Calculated properties

SrInVO4 (space group I4mm), at 7.5 GPa
functional: r²SCAN
spin polarization near the Fermi level: 40.70 %
highest spin magnetic moment among all atomic sites: 1.269 μ_B

VZrCa2O6 (space group P4/mmm)
functional: GGA-PBEsol
spin polarization near the Fermi level: 80.42 %

FeMgO3 (space group R-3)
functional: rev-vdW-DF2
spin polarization near the Fermi level: -100 %
highest spin magnetic moment among all atomic sites: 1.675 μ_B

ZnMn (space group Pm-3m)
functional: GGA-PBE
remark: not the ground state; doubtful
spin polarization near the Fermi level: -18.47 %

MnPtSb (space group P42/mmc)
functional: LDA
spin polarization near the Fermi level: -24.70 %
highest spin magnetic moment among all atomic sites: 4.105 μ_B
expt.: MnPtSb (F-43m): ordered moment = 4.02 μB (for Mn, the spin part alone, by x-ray magnetic circular dichroism)

HfMoWTiO8 (space group Pmmm), +2% biaxial strain in the (100) plane
functional: revPBE
spin polarization near the Fermi level: 33.12 %
highest spin magnetic moment among all atomic sites: 1.298 μ_B

LaVSe4 (space group P-6m2)
functional: optB88-vdW
spin polarization near the Fermi level: 99.06 %
highest spin magnetic moment among all atomic sites: 2.219 μ_B

Cr5Te8 (space group C2/m), biaxial ε∥ = +2%, (001) plane
functional: LDA
spin polarization near the Fermi level: 18.06 %
highest spin magnetic moment among all atomic sites: 2.644 μ_B
ΔE vs. the undeformed cell: 5.903 meV per atom
direction-averaged in-plane stress σip (positive for tension): 2.056 GPa

Sr2RuNbO6 (space group P4/mmm)
functional: PW91
remark: doubtful
spin polarization near the Fermi level: -47.61 %

TaCoAl2 (space group P4/mmm)
functional: RPBE
remark: doubtful
spin polarization near the Fermi level: -19.16 %
highest spin magnetic moment among all atomic sites: 0.440 μ_B

FeRuBi2O6 (space group R3), under biaxial strain of +2% in the (0001) plane, other dimensions fixed
functional: GGA-PBEsol
spin polarization near the Fermi level: 22.20 %
highest spin magnetic moment among all atomic sites: 3.640 μ_B
ΔE vs. the undeformed cell: 10.95 meV per atom
direction-averaged in-plane stress σip (positive for tension): 7.311 GPa

PVO3 (space group P4mm), at 5 GPa
functional: GGA-PBEsol
spin polarization near the Fermi level: 44.48 %

Sr2Co5Cd5 (space group P-6m2)
functional: AM05
spin polarization near the Fermi level: -58.77 %
highest spin magnetic moment among all atomic sites: 1.615 μ_B

Ni6FeMn (space group P4/mmm), ε_[001] = +3%, uniaxial
functional: LDA
spin polarization near the Fermi level: -13.22 %
highest spin magnetic moment among all atomic sites: 2.972 μ_B
ΔE vs. the undeformed cell: 5.565 meV per atom
uniaxial stress (tension positive): 5.939 GPa

Co9Rh2Ir (space group P-62m)
functional: r²SCAN
spin polarization near the Fermi level: -57.62 %
highest spin magnetic moment among all atomic sites: 1.973 μ_B

H2CoO2 (space group P-3m1), -1.5% biaxial strain in the (0001) plane, other dimensions held
functional: rev-vdW-DF2
spin polarization near the Fermi level: -99.84 %
highest spin magnetic moment among all atomic sites: 2.607 μ_B
ΔE vs. the undeformed cell: 2.172 meV per atom
direction-averaged in-plane stress σip (positive for tension): -3.081 GPa

VHfCN (space group P4/mmm), +1% biaxial strain in the (001) plane
functional: GGA-PBE
remark: doubtful
spin polarization near the Fermi level: 17.75 %
highest spin magnetic moment among all atomic sites: 0.315 μ_B
ΔE vs. the undeformed cell: 3.832 meV per atom

SnVSe4, sheet, uniaxial Δa/a0 = -1%, with a the shortest lattice vector
functional: GGA-PBEsol
remark: doubtful
spin polarization near the Fermi level: 9.88 %
highest spin magnetic moment among all atomic sites: 0.284 μ_B

Hf3V2Te10 (space group P-3m1)
functional: LDA
spin polarization near the Fermi level: 31.99 %
highest spin magnetic moment among all atomic sites: 1.124 μ_B

Co4GeAs (space group P-6m2)
functional: GGA-PBE
spin polarization near the Fermi level: -9.60 %
highest spin magnetic moment among all atomic sites: 0.533 μ_B

GaMnGe (space group P4/nmm), biaxial ε∥ = +0.5%, (100) plane
functional: GGA-PBE
remark: doubtful
spin polarization near the Fermi level: -12.97 %

PdFe3Li3O8 (space group R-3m)
functional: GGA-PBEsol
spin polarization near the Fermi level: -6.50 %
highest spin magnetic moment among all atomic sites: 3.756 μ_B

Mn6Fe3GeSi2 (space group P-3m1)
functional: GGA-PBEsol
spin polarization near the Fermi level: 15.47 %
highest spin magnetic moment among all atomic sites: 2.131 μ_B

Heusler SnCo2Ti, at p = 3 GPa
functional: GGA-PBE
remark: doubtful: the average over energy may be far from the value at the Fermi level itself, and can even change the other way
spin polarization near the Fermi level: 71.96 %

L12 PtNi3 (space group Pm-3m), on the lattice of PtCu3
functional: WC
spin polarization near the Fermi level: -71.61 %
highest spin magnetic moment among all atomic sites: 0.776 μ_B

V2AgLaO6 (space group P4/mmm), at p = 8 GPa
functional: GGA-PBE
remark: doubtful
spin polarization near the Fermi level: 16.82 %

ReMoTe4 (space group P-6m2), at p = 3 GPa
functional: GGA-PBEsol
spin polarization near the Fermi level: 19.30 %
highest spin magnetic moment among all atomic sites: 0.390 μ_B

Ag3CuCo2Sn2 (space group Amm2)
functional: GGA-PBEsol
spin polarization near the Fermi level: -49.87 %
highest spin magnetic moment among all atomic sites: 1.268 μ_B

TiCoF6 (space group Fm-3m)
functional: r2SCAN+rVV10
remark: not the ground state
spin polarization near the Fermi level: -100 %
highest spin magnetic moment among all atomic sites: 2.659 μ_B

TiMoZr2Se8, sheet
functional: WC
spin polarization near the Fermi level: 8.15 %
highest spin magnetic moment among all atomic sites: 0.290 μ_B

VYSe4 (space group P-6m2)
functional: optB88-vdW
spin polarization near the Fermi level: 5.29 %
highest spin magnetic moment among all atomic sites: 1.174 μ_B

Sr2Fe2OS2F2 (space group I4/mmm), -1% uniaxial strain along [100]
functional: GGA-PBE
remark: doubtful
spin polarization near the Fermi level: -42.10 %